Simulation summary

## SnHg3S4 [P-43m], +1% biaxial strain in the (001) plane
CAM-B3LYP+SOC results
calculated energy band gap: 3.33 eV

## Cd2 S1 Te3 Zn2 [R3m]
DFT (r2SCAN) results
calculated energy band gap: 0.50 eV

## Cl7 Fe1 Te1 [P1]
HSE06+D3(BJ) results
calculated energy band gap: 3.19 eV

## Mo3 Se5 Te3 Ti1 [Cm], (100) biaxial strain, ε∥ = +2.25%, ε⊥ = 0
rev-vdW-DF2 results
calculated energy band gap: 0.00 eV

## Sb4Se3 [R-3m]
rev-vdW-DF2 results
calculated energy band gap: 0.00 eV

## As2 Ga2 In5 Sb5 [R3m], at 0.5 GPa
hybrid DFT (HSE06) results
calculated energy band gap: 0.00 eV

## B1 Co1 Mg1 Pd2 [P4/mmm]
DFT (PBEsol) results
calculated energy band gap: 0.00 eV

## Se4 Sr2 V1 [I4/mmm]
DFT (r2SCAN) results
calculated energy band gap: 0.00 eV

## Ga4 In4 Se7 Te1 [P3m1]
TASK results
calculated energy band gap: 1.10 eV

## Ge1 Sb3 [R-3m], constrained to the SnSb3 lattice
hybrid DFT (HSE06) results
calculated energy band gap: 0.00 eV

## BaLa2Nb2O9 [I4/mmm]
DD-RSH-CAM results
calculated energy band gap: 3.66 eV

## Sb3Se3O [P63/m], on the lattice of Bi3Se3O
WC results
calculated energy band gap: 0.00 eV

## C6H8Te4 [P1], at 4 GPa
GW (G₀W₀@HSE06) results
calculated energy band gap: 1.44 eV

## Ar [Im-3m], at 2 GPa
SCAN results
calculated energy band gap: 9.75 eV
measured: Ar (fcc, Fm-3m) at ambient pressure: band gap = 14.2 eV

## Be3 Cd1 S3 Se1 [Pmm2]
B3PW91 results
calculated energy band gap: 3.99 eV

## Co1 Te2 Zn1 [P-4m2]
rVV10 results
remark: doubtful: the gap is so narrow that the bands may be crossed or inverted
calculated energy band gap: 0.02 eV

## Fe1 H1 Zr1 [Pmma]
hybrid DFT (HSE06) results
calculated energy band gap: 0.00 eV

## C13H11Br2N2Sb [Cm], biaxial ε∥ = +1%, (001) plane
TASK results
calculated energy band gap: 2.52 eV

## Hf6 N1 O1 [R-3], at 1.5 GPa
hybrid DFT (HSE06) results
calculated energy band gap: 0.00 eV

## S1 Te1 Y2 [R-3m]
DFT (PBEsol) results
calculated energy band gap: 0.00 eV

## Al1 Ga1 S2 Se1 [Cmc2_1]
r2SCAN+D3(BJ) results
calculated energy band gap: 2.63 eV

## C1 S2 [Cmce], at 4 GPa
HSE06+D3 results
calculated energy band gap: 3.21 eV

## In1 Ir1 Sr1 [Pnma]
hybrid DFT (HSE06) results
calculated energy band gap: 0.00 eV

## Be1 Mg1 Mn2 Te4 [Cm]
hybrid DFT (HSE06) results
calculated energy band gap: 2.52 eV

## S1 Se1 W1 [R3m]
HISS results
calculated energy band gap: 1.44 eV
measured: S1 Se1 W1 (P3m1): optical gap = 1.84 eV (film, 1 layer, photoluminescence band centre)

## Ag1 Au1 [R-3m]
PBEsol+SOC results
calculated energy band gap: 0.00 eV

## Ba1 Cu2 In1 S1 Se3 [Cm], under uniaxial strain of -4.5% in the [010] direction
hybrid DFT (HSE06) results
calculated energy band gap: 0.00 eV

## Nb1 Ni1 Pt1 [Pma2]
DFT (PBEsol) results
calculated energy band gap: 0.00 eV

## Li3 O4 V1 [P2/c], under uniaxial strain of -2% in the [010] direction
DFT (PBEsol) results
calculated energy band gap: 2.18 eV
measured: unstrained Li3 O4 V1 (Pmn21): optical gap = 3.87 eV (single crystal, UV-visible transmission edge)

## C8H8BrNSe2 [P2_1], at 2 GPa
r2SCAN+D3(BJ) results
calculated energy band gap: 1.30 eV

## half-Heusler TiNiPb [F-43m]
r2SCAN0 results
calculated energy band gap: 1.15 eV

## Ge7S2SeTe4 [R3m], -0.8% biaxial strain in the (0001) plane
OFR2 results
calculated energy band gap: 0.16 eV